{"compound": "CoCd", "space_group": "P6/mmm", "system": "spins up-up-down", "method": "PBEsol+SOC", "remark": "doubtful", "density of states within about 0.2 eV of the Fermi level [states/eV per atom]": 1.534}
{"compound": "φ-AgIn₂", "space_group": "#140", "system": "+0.5% uniaxial strain along [110]", "method": "MACE-MPA-0 (machine-learned potential)", "volume [Å³ per atom]": 23.3, "experiment": "unstrained AgIn2 (I4/mcm): volume 22.17 Å³/atom (diffraction)"}
{"compound": "Cr", "space_group": "Im-3m", "system": "-0.5% biaxial strain in the (001) plane", "method": "TPSS", "volume [Å³ per atom]": 11.1, "experiment": "unstrained Cr (Im-3m): volume 11.99 Å³/atom (diffraction)"}
{"compound": "tetragonal Br1 Cl3 Cs2 Ge1", "space_group": "#107", "system": "on the lattice of Cs2SnCl3Br", "method": "r2SCAN", "mean electron mass [electron masses]": 0.36}
{"compound": "rhombohedral Mg2 Mn1 S8 Sc3", "space_group": "#166", "system": "at 1 GPa", "method": "PBEsol+DMFT", "largest lasting moment of a d shell in the paramagnet [μB]": 3.807, "largest instantaneous moment of a d shell [μB]": 3.949}
{"compound": "orthorhombic C₄H₆I₂N₂Zn", "space_group": "#63", "system": "at 0.5 GPa", "method": "SevenNet-0+D3(BJ) (machine-learned potential)", "remark": "without LO-TO splitting", "top optical phonon [cm⁻¹]": 3154}
{"compound": "LaGa2", "space_group": "P6/mmm", "method": "GW (G0W0 from PBEsol)", "calculated band gap [eV]": 0.00, "experiment": "band gap 0 eV (a metal, no gap)"}
{"compound": "tetragonal Hf2 P2 Pd1 Ru1", "space_group": "#115", "method": "PBEsol", "lowest optical phonon at the zone centre (negative if imaginary) [cm⁻¹]": 103.5}
{"compound": "monoclinic ordered Zr₀.₅Ti₀.₅S₂", "space_group": "#10", "system": "-3% biaxial strain in the (100) plane", "method": "optB88-vdW", "volume [Å³ per atom]": 20.4}
{"compound": "tetragonal ordered MgSe₀.₅S₀.₅", "space_group": "#115", "system": "-3% uniaxial strain along [100], other dimensions held", "method": "r2SCAN", "remark": "doubtful", "hole mass (harmonic mean over directions) [m_e]": 0.640}
{"compound": "tetragonal Ca1 Se4 W1", "space_group": "#88", "method": "PBEsol", "bulk modulus [GPa]": 41}
{"compound": "monoclinic Ag4 Au1 Cu1 Sn4", "space_group": "#6", "system": "+2% biaxial strain in the (001) plane", "method": "PBEsol", "lattice constant a [Å]": 6.040, "lattice constant b [Å]": 4.715, "lattice constant c [Å]": 7.404, "density [g/cm³]": 9.255, "mean distance to the nearest neighbour [Å]": 2.769, "shortest distance from Au to its first shell of neighbours [Å]": 2.738}